DFT results

We ran DFT-r2SCAN on Mn4Rh4CuIr3Si4 [P-43m] and found that its cell volume per atom is 13.2 Å^3/atom.
We ran DFT-PBEsol on Ba2In [P-62m] and found that its cell volume per atom is 43.0 Å^3/atom.
We ran DFT-r2SCAN on Co2MgSi [Fm-3m] and found that its cell volume per atom is 11.2 Å^3/atom.
When MoReTe4 [P-6m2] is calculated with DFT (LDA), the cell volume per atom is 23.7 Å^3/atom.
When Y5NiSe4 [I4/m] is calculated with DFT-r2SCAN, the cell volume per atom is 23.9 Å^3/atom.
When SnGe11Si2 [R3m] (at 2 GPa) is calculated with DFT-r2SCAN, the cell volume per atom is 22.6 Å^3/atom.
We ran GFN1-xTB (tight binding) on Ga5NPAs3 [P1] (P1 order with 40% unlike pairs) and found that its cell volume per atom is 21.0 Å^3/atom.
When cubic Laves phase UAl2 (+1% uniaxial strain along [001]) is calculated with DFT-r2SCAN (remark: doubtful), the cell volume per atom is 19.1 Å^3/atom.
When Mn6BGe2 [P-62m] is calculated with DFT-r2SCAN, the cell volume per atom is 12.8 Å^3/atom.
When AuGaSeTe [R3m] is calculated with rVV10, the cell volume per atom is 27.4 Å^3/atom.
We ran DFT-r2SCAN on Co4PtPdNi2 [Cmmm] (at 10 GPa) and found that its cell volume per atom is 11.5 Å^3/atom.
When La2GeI2 [R-3m] is calculated with PET-OMat-S+D3(BJ) (machine-learned potential), the cell volume per atom is 36.4 Å^3/atom. Measurements on it find a volume of 37.51 Å³/atom (diffraction).
When ZnSnH6 [R-3] is calculated with PET-MAD-S 1.6 (machine-learned potential) (remark: doubtful), the cell volume per atom is 11.8 Å^3/atom.
When 1T-NbS2 (-1% uniaxial strain along [11-20]) is calculated with GFN1-xTB (tight binding), the cell volume per atom is 15.3 Å^3/atom.
We ran DFT-PBEsol on Hg2Be3Se3Te2 [Cm] (-2% uniaxial strain along [010]) and found that its cell volume per atom is 22.9 Å^3/atom.
When Ge3SiC4 [P-6m2] is calculated with rev-vdW-DF2, the cell volume per atom is 15.2 Å^3/atom.
When IrRe3 [Pm-3m] is calculated with PET-OMat-S (machine-learned potential), the cell volume per atom is 14.9 Å^3/atom.
We ran PET-MAD-S 1.6 (machine-learned potential) on Mn5Si3 [P63/mcm] and found that its cell volume per atom is 10.9 Å^3/atom. In experiments on it, the volume is 12.44 Å³/atom (diffraction).
When cubic CsPbCl3 [Pm-3m] (+3% uniaxial strain along [110]) is calculated with DFT (LDA), the cell volume per atom is 33.5 Å^3/atom. When unstrained CsPbCl3 (Pm-3m) is measured, the volume is 35.22 Å³/atom (diffraction).
When ordered Ba0.5Ca0.5Ta0.5Nb0.5O3 [F-43m] (+2% uniaxial strain along [001]) is calculated with MACE-MPA-0 (machine-learned potential), the cell volume per atom is 13.8 Å^3/atom.
When Ga4SbBi3 [P-43m] is calculated with DFT-r2SCAN, the cell volume per atom is 31.2 Å^3/atom.
We ran DFT-r2SCAN on TiCo2CuAlGa [Pmm2] (Pmm2 order with 0% unlike pairs) and found that its cell volume per atom is 12.4 Å^3/atom.
We ran DFT-r2SCAN on Sn2Zn3Se3Te2 [R-3m] and found that its cell volume per atom is 23.9 Å^3/atom.
We ran DFT-PBEsol on D022 VPt3 (-2.4% biaxial strain in the (001) plane) and found that its cell volume per atom is 14.1 Å^3/atom. As measured, unstrained VPt3 (I4/mmm) has a volume of 14.58 Å³/atom (diffraction).
When LiZnCdGaSe4 [I-4] (+0.75% biaxial strain in the (110) plane) is calculated with DFT-PBEsol, the cell volume per atom is 24.3 Å^3/atom.
When AgCuHgGeS4 [I-4] (-3% uniaxial strain along [100]) is calculated with DFT-PBEsol, the cell volume per atom is 20.8 Å^3/atom.
We ran r2SCAN+D3(BJ) on ZrSnS2Se2 [P3m1] (+2.4% biaxial strain in the (0001) plane) and found that its cell volume per atom is 25.1 Å^3/atom.
We ran DFT-r2SCAN on NiCl3 [R-3c] and found that its cell volume per atom is 19.4 Å^3/atom.
We ran r2SCAN+D3(BJ)-ATM on C14H4S12 [P-1] and found that its cell volume per atom is 15.3 Å^3/atom. In the lab, C14H4S12 (P-1) shows a volume of 15.67 Å³/atom (292 K, diffraction).
When Li4NCl [R-3m] (+1.5% biaxial strain in the (10-10) plane) is calculated with optB88-vdW, the cell volume per atom is 12.8 Å^3/atom.
When Hf5VC6 [C2/m] is calculated with DFT-PBEsol, the cell volume per atom is 11.6 Å^3/atom.
We ran DFT-HSE06 on β-cristobalite SiO2 [I-42d] (-1.2% biaxial strain in the (100) plane) and found that its cell volume per atom is 15.1 Å^3/atom. In experiments on unstrained SiO2 (P3221), the volume is 12.58 Å³/atom (298 K, diffraction).